1. monoclinic Co4SiGe (P2_1/m, #11): DFT (PBEsol) calculated band gap 0.00 eV
2. cubic Zr4C3N (Pm-3m, #221): DFT (r2SCAN) calculated band gap 0.00 eV
3. cubic magnesium (Fm-3m, #225), (311) facet, 5.4 Å thin film: PBEsol+D3(BJ) calculated band gap 0.00 eV; vs experimental value: bulk Mg (phase not stated): band gap = 0 eV (a metal, no gap)
4. monoclinic Ga5AlP6 (Cm, #8), (010) facet, 17.5 Å thin film: HSE06@PBE calculated band gap 1.80 eV
5. Ge (Cmcm), (001) surface, 13.2 Å film, hydrogen-capped: HSE06@PBE (remark: doubtful: the k-points may have missed a band edge, or a crossing of bands) calculated band gap 0.86 eV
6. trigonal CdPb2S2Se (P-3m1, #164): PW91 calculated band gap 0.55 eV
7. wurtzite tin carbide, (10-10) facet, 15.4 Å layer with hydrogen surface passivation: hybrid DFT (HSE06) calculated band gap 2.46 eV
8. YCI (C2/m): DFT (r2SCAN) calculated band gap 0.00 eV; vs experimental value: band gap = 0 eV (a metal, no gap)
9. VSi2, (0001) film, about 11 Å thick, with Ti for the outermost V: DFT (PBE) (remark: doubtful) calculated band gap 0.00 eV
10. tetragonal Pb2Pd (I4/mcm, #140), (101) facet, 6.8 Å thin film: DFT (PBE) calculated band gap 0.00 eV; vs experimental value: bulk Pb2Pd (I4/mcm): band gap = 0 eV (a metal, no gap)
11. Ba2TiSnO6 (P4/mmm): RPBE calculated band gap 1.88 eV
12. tetragonal PdAg2H2 (I4/mmm, #139): hybrid DFT (HSE06) calculated band gap 0.00 eV
13. hexagonal lithium antimonide, (0001) facet, 12.5 Å thin film: PW91 calculated band gap 0.90 eV; vs experimental value: Li3Sb (hexagonal, P63/mmc): band gap = 1.0 eV (n-type photocathode)
14. cubic sodium hydride (Fm-3m, #225), (001) facet, 21.6 Å thin film: HSE06@PBE calculated band gap 4.10 eV
15. monoclinic magnesium metasilicate (C2/m, #12), (100) facet, 10.3 Å thin film: HSE06@PBE calculated band gap 5.03 eV; vs experimental value: bulk MgSiO3 (enstatite, Pbca): band gap = 8.8 eV (300 K, normal-incidence specular reflectance)
16. cubic Ga4SbAs3 (P-43m, #215): DFT (PBE) calculated band gap 0.00 eV; vs experimental value: GaAs0.75Sb0.25 (alloy, F-43m): band gap = 1.08 eV (film, 300 K, photoemission)
17. Na3WMo2O6 (C2/m), (100) surface, 5.1 Å film: DFT (PBE) calculated band gap 0.00 eV
18. orthorhombic Nb2AsP (Pmm2, #25): DFT (PBE) calculated band gap 0.00 eV
19. trigonal Ga2BAs3 (P3m1, #156), (11-20) facet, 5.8 Å thin film: DFT (r2SCAN) calculated band gap 0.28 eV
20. tetragonal Cs3BrI2 (P4/mmm, #123), (110) facet, 12.5 Å thin film: DFT (PBEsol) calculated band gap 3.64 eV
21. Janus SnSSe (P3m1), sheet, 2 layers: HSE06@PBE calculated band gap 1.45 eV; vs experimental value: SnSSe (alloy, P-3m1): band gap = 1.59 eV (nanostructure, diffuse reflectance)
22. hexagonal NbNaO2 (P6_3/mmc, #194), (11-20) facet, 7.4 Å thin film: DFT (PBE) (remark: doubtful: the gap is so narrow that the bands may be crossed or inverted) calculated band gap 0.05 eV
23. tetragonal Co2Rh2Ru (I4/mmm, #139), (110) facet, 3.7 Å thin film: DFT (PBEsol) calculated band gap 0.00 eV
24. β-Ge3N4 (P63/m): HSE06@PBE calculated band gap 3.60 eV
25. B11 AgZr, (100) facet, 6.9 Å thin film: DFT (PBEsol) calculated band gap 0.00 eV
26. Mo3Te5Se, freestanding sheet: HSE06@PBE calculated band gap 1.60 eV
27. monoclinic sulfur (C2, #5): HSE06@PBE calculated band gap 2.74 eV; vs experimental value: S (orthorhombic, Fddd): band gap = 2.6 eV
28. rutile zinc fluoride, (110) facet, 10.0 Å thin film: WC calculated band gap 3.40 eV; vs experimental value: bulk ZnF2 (P42/mnm): band gap = 7.0 eV
29. rutile titanium dioxide, (100) facet, 13.9 Å thin film: DFT (PBE) calculated band gap 2.21 eV; vs experimental value: bulk TiO2 (rutile, P42/mnm): band gap = 3.0 eV (direct)
30. Ba3NAs (Pm-3m): DFT (r2SCAN) calculated band gap 0.22 eV
31. monoclinic GaAlO3 (C2/m), (100) surface, 5.8 Å film: DFT (PBE) calculated band gap 3.11 eV; vs experimental value: GaAlO3 (alloy, R-3c): band gap = 6.45 eV (film, XPS energy-loss onset)
32. NbWGe2Si2 (Cm): rev-vdW-DF2 calculated band gap 0.00 eV